First-principles data

Formula  Symmetry  Case  Functional  Remark  Result  expt.
PS2  C2/m  -  rev-vdW-DF2  -  volume per atom 19.1 Å3/atom  -
SbF3  P6_3/mmc  -  HSE06+BSE  -  Eb^exc of the direct-exciton ground state 0.619 eV; photon energy of the first optically allowed exciton resonance 5.052 eV; E_onset (α = 10 μm⁻¹) 4.811 eV; R(589 nm) 14.62 %; real refractive index (589 nm) 2.238  SbF3 (Ama2): refractive index 1.587 (powder, at 589 nm, least principal value, grain immersion in white light)
AlAg  Pmma  -  EAM (force field)  -  volume per atom 17.0 Å3/atom  AlAg (R-3m): volume 17.18 Å³/atom (diffraction)
PtCoNi4  Pmmm  -  DFT-r2SCAN  -  magnetization M 0.87 μB/atom  -
NbMoWPt2Si6  P1  0% unlike-species pairs, P1 ordering  DFT-PBEsol  -  ΔE vs. Cm order -2.835 meV/atom  -
SnReTe4  C2/m  -  DFT-r2SCAN  doubtful: it includes the strain energy of another functional's geometry  formation energy from the elements 0.01 eV per atom  -
Mg5Zn  Pmma  -  optPBE-vdW  doubtful: it includes the strain energy of another functional's geometry  formation energy from the elements -0.03 eV per atom  -
Heusler-type Mn3Si  -  -  DFT (LDA)  -  volume per atom 10.4 Å3/atom  volume 11.67 Å³/atom (diffraction)
La4Al2O  I4/mmm  -  DFT-r2SCAN  -  single-crystal elastic constant C33 66.24 GPa; single-crystal elastic constant C44 13.64 GPa; Voigt-Reuss-Hill Poisson ratio ν_VRH 0.317; longitudinal sound velocity vl (polycrystalline) 4.054 km s⁻¹; transverse elastic wave velocity in the polycrystal 2.100 km s⁻¹; elastic-constant Debye temperature TD 228.1 K  -
Y3ScPt4Ag4  Cm  -  DFT-HSE06  -  calculated energy band gap 0.00 eV  -
MgGeO3  R3  (0001) in-plane biaxial strain of -1.2%  DFT-HSE06  -  calculated energy band gap 4.83 eV  unstrained MgGeO3 (Pbca): optical gap 5.68 eV (polycrystal, 295 K, diffuse reflectance)
rock-salt KBr  Fm-3m  +1.5% uniaxial strain along [111]  DFT-PBEsol  -  volume per atom 35.4 Å3/atom  unstrained KBr (Fm-3m): volume 35.94 Å³/atom (diffraction)
CrPtPdNi  P2/m  +1.6% biaxial strain in the (010) plane  LAK  -  magnetization M 0.23 μB/atom  -
Ta2Au3  I4/mmm  uniaxially strained by +2% along [100], zero transverse strain  AM05  -  DOS within ~0.2 eV of EF 0.621 states/eV per atom  -
Nb2CSe2  R-3m  -  DFT-r2SCAN  doubtful: the average over energy may be far from the value at the Fermi level itself, and can even change the other way  DOS within ~0.2 eV of EF 0.217 states/eV per atom  -
SnS3  P21/m  at 1.5 GPa  r²SCAN+rVV10  -  unit cell dimension a 5.367 angstrom; lattice parameter b 3.910 angstrom; cell length c 9.029 angstrom; crystal density 3.915 g/cm3; mean nearest-neighbour (NN) spacing 2.245 angstrom; avg. NN distance at the Sn site (4 neighbors) 2.697 angstrom  -